formula & space group & system & method & calculated bandgap [eV] & experimental value \\
\hline
monoclinic InGaO3 & Cm & - & HSE06+D4 & 3.1 & InGaO3 (β-Ga2O3 type, C2/m): band gap 3.3 eV (approximate) \\
trigonal SnGeTe4 & P-3m1 & - & DFT-HSE06 & 0.0 & - \\
trigonal HgZnSe2 & P3m1 & lattice fixed to that of HgZnS2 & HSE03 & 1.0 & - \\
hexagonal Ga2TeSe & P-6m2 & at a pressure of 4 GPa & r2SCAN+rVV10 & 0.4 & GaTe0.5Se0.5 (alloy, monoclinic, C2/m): band gap 1.8 eV (nanostructure, photoluminescence) \\